Relaxed structures from a DFT study of anatase TiO2 (I41/amd) with W on 3.12% of the Ti sites (9.1×10²⁰ cm⁻³); periodic array of neutral dopants, at the undoped r2SCAN lattice

They can include metastable forms, forms that only their symmetry keeps from distorting, and reference structures, such as a clean host or a free molecule. Many lattices were held, and may come from another functional.

A doped cell (64 O, 31 Ti and 1 W atoms), relaxed in r2SCAN on the undoped crystal's lattice:
96
Lattice="-7.5551 -7.5551 0 7.5551 -7.5551 0 0 -7.5551 9.58" pbc="T T T"
O -0.006 -14.167 0.792
O -3.778 -10.387 0.792
O 0.006 -10.387 0.792
O 3.778 -10.365 0.813
O -3.778 -6.612 0.792
O 0.006 -6.612 0.792
O 3.778 -6.634 0.813
O -0.006 -2.832 0.792
Ti 0 -12.277 1.197
Ti -3.778 -12.234 1.217
Ti -7.512 -8.499 1.178
Ti -3.778 -8.499 1.197
Ti -0.043 -8.499 1.178
W 3.778 -8.499 1.197
Ti -3.778 -4.765 1.217
Ti 0 -4.722 1.197
O -1.89 -12.283 1.603
O 1.89 -12.271 1.603
O -5.665 -8.499 1.603
O -1.89 -8.499 1.603
O 1.912 -8.499 1.582
O 5.643 -8.499 1.582
O -1.89 -4.716 1.603
O 1.89 -4.728 1.603
O 3.778 -8.499 3.149
O -0.008 -16.055 3.18
O -3.778 -12.265 3.185
O 0 -12.277 3.19
O 3.778 -12.289 3.185
O -3.778 -8.499 3.185
O 0.008 -8.499 3.18
O 0 -4.722 3.19
Ti -1.885 -12.276 3.587
Ti 1.885 -12.278 3.587
Ti -5.656 -8.499 3.604
Ti -1.899 -8.499 3.604
Ti -1.885 -4.723 3.587
Ti 1.885 -4.721 3.587
Ti -1.83 -16.055 3.668
Ti 1.83 -8.499 3.668
O -1.904 -14.166 3.999
O 1.881 -14.167 3.997
O -5.674 -10.387 3.997
O -1.881 -10.387 3.997
O 1.904 -10.388 3.999
O 5.651 -10.388 3.999
O -1.881 -6.612 3.997
O 1.904 -6.611 3.999
O -1.878 -16.055 5.585
O 1.894 -16.055 5.579
O -5.667 -12.274 5.584
O -1.888 -12.274 5.584
O 1.888 -12.28 5.584
O 5.667 -12.28 5.584
O -1.894 -8.499 5.579
O 1.878 -8.499 5.585
Ti 1.865 -17.942 5.979
Ti 1.865 -14.167 5.979
Ti -5.665 -14.142 5.996
Ti -1.89 -14.142 5.996
Ti -1.865 -10.387 5.979
Ti 1.89 -10.412 5.996
Ti 5.665 -10.412 5.996
Ti -1.865 -6.612 5.979
O -0.003 -17.944 6.391
O -3.778 -14.171 6.396
O -0.003 -14.165 6.391
O 3.778 -14.155 6.39
O -3.778 -10.399 6.39
O 0.003 -10.389 6.391
O 3.778 -10.383 6.396
O 0.003 -6.61 6.391
O -1.89 -17.951 7.978
O 1.889 -17.928 7.976
O -5.665 -14.158 7.978
O -1.89 -14.158 7.978
O 1.889 -14.181 7.976
O 5.666 -14.181 7.976
O -1.889 -10.373 7.976
O 1.89 -10.396 7.978
Ti 3.778 -14.107 8.307
Ti -3.778 -10.447 8.307
Ti 0.001 -21.717 8.388
Ti -0.001 -17.948 8.388
Ti -3.778 -14.176 8.371
Ti -0.001 -14.162 8.388
Ti 0.001 -10.392 8.388
Ti 3.778 -10.378 8.371
O 0 -19.832 8.785
O -3.778 -16.055 8.789
O -0.012 -16.055 8.79
O 3.778 -16.055 8.826
O -3.778 -12.269 8.795
O 0 -12.277 8.785
O 3.778 -12.285 8.795
O 0.012 -8.499 8.79
